First-principles data

Compound, Symmetry, Case, Functional, Remark, Result, lab value
half-Heusler LuPtBi, -, -, BEEF-vdW, -, V/N 25.4 Å3/atom, -
monoclinic potassium ytterbium double tungstate, -, -, r²SCAN0, -, a-axis lattice constant 10.571 Å; b lattice parameter 10.236 Å; unit cell dimension c 7.454 Å; lattice parameter β 130.77 degrees, -
EuCdGeSe4, Ama2, -, r²SCAN+D3, -, formation enthalpy -1.04 eV per atom, -
CaSnSiO5, C2/c, -, LDA, -, V/N 11.8 Å3/atom, "volume = 12.13 Å³/atom (300 K, diffraction)"
PbVO2(SeO3)F, Pbca, -, PBEsol, -, V/N 14.3 Å3/atom, "volume = 14.46 Å³/atom (293 K, diffraction)"
siderite (iron(II) carbonate), -, -, PBE+D3, D3 may have made this false, formation enthalpy -1.23 eV per atom, formation enthalpy = -748.2 kJ/mol (298 K)
chalcopyrite-type zinc germanium diphosphide, -, -, PBE+D3, -, theoretical bandgap 1.18 eV, "band gap = 2.2 eV (chalcopyrite, 298 K)"
diopside (calcium magnesium disilicate), C2/c, -, r²SCAN0, "of the electrons alone, at long wavelengths", refractive index 1.64; birefringence δ 0.0308, "refractive index = 1.67 (diopside, at 589 nm, anisotropic crystal), size of the birefringence = 0.03 (diopside, at 589 nm)"
CaB4O7, P21/c, -, vdW-DF3-opt2, -, theoretical bandgap 5.67 eV, -
tetragonal lutetium nickel borocarbide, I4/mmm, -, "PET-OMat, Reuss's bound at 300 K, on a structure that the potential relaxed and DFT didn't", -, bulk modulus K 163 GPa, -
alpha-Mg3Bi2, P-3m1, -, r²SCAN+D3, -, V/N 27.3 Å3/atom, -
L21 Ni2TiSn, -, -, r2SCAN, -, energy required to separate the solid into free neutral atoms 4.71 eV per atom, -
α-calcium difluoride, -, -, "MACE-MPA-0 (a learned potential that was trained on PBE), at its own relaxed structure and not DFT's", -, V/N 14.1 Å3/atom, "volume = 13.59 Å³/atom (298 K, diffraction)"
cubic thallium vanadium sulfide, I-43m, -, HSEsol, -, theoretical bandgap 2.78 eV, optical gap = 1.8 eV (optical transmittance edge)
kesterite-type CZGeS, -, -, r2SCAN, -, a-axis lattice constant 5.308 Å; unit cell dimension c 10.526 Å, "a = 5.342, c = 10.51 Å (X-ray diffraction)"
α-niobium(IV) oxide, -, -, r²SCAN+D3, -, longitudinal elastic wave velocity 7.84 km/s; shear sound velocity 3.93 km/s; Debye temp. 574 K, "longitudinal speed of sound = 7.832 km/s (tetragonal, 296 K, Hill average from single-crystal constants, ultrasonic pulse), transverse speed of sound = 4.069 km/s (tetragonal, 298 K, Hill average from single-crystal constants, ultrasonic pulse), Debye temperature = 591 K (single crystal, 295 K, from elastic constants, ultrasonic pulse transit times)"
orthorhombic PbVO3Cl, Pnma, -, r²SCAN+rVV10, -, V/N 15.6 Å3/atom, -
cubic elemental sodium, Im-3m, -, RPBE, -, isotropic shear modulus 2.56 GPa; polycrystalline Young's modulus E 6.86 GPa; Poisson's ratio of a randomly oriented polycrystal 0.339; second-order elastic constant C11 8.0 GPa; second-order elastic constant C12 6.7 GPa; second-order elastic constant C13 6.7 GPa, "shear modulus = 2.53 GPa (bcc, 298 K), Young's modulus = 6.8 GPa (bcc, 298 K), Poisson's ratio = 0.315, C11 = 7 GPa (single crystal, 300 K), C12 = 6.3 GPa (cubic, single crystal, 298 K, adiabatic)"
monoclinic TaNi3, -, -, AM05, -, V/N 11.8 Å3/atom, TaNi3 (Pmmn): volume = 12.34 Å³/atom (diffraction)
cubic ruthenia, Pa-3, -, BLYP, -, bulk modulus K 255 GPa, bulk modulus = 399 GPa (cubic Pa-3)
ilmenite-type nickel titanium trioxide, -, -, B3LYP, the highest of several in any direction, zone-center LO phonon frequency 773 1/cm, -
cotunnite-type PbBr2, Pnma, -, r²SCAN-L, -, theoretical minimum direct band gap 3.48 eV, band gap = 4.23 eV (from exciton spectrum)
monoclinic RbInS2, C2/c, lattice parameters and atomic positions from r2SCAN+rVV10, G0W0 from HSE06, -, theoretical minimum direct band gap 4.17 eV, -
diamond-cubic Ge, Fd-3m, -, r²SCAN-L, -, V/N 23.3 Å3/atom, "volume = 22.63 Å³/atom (298 K, diffraction)"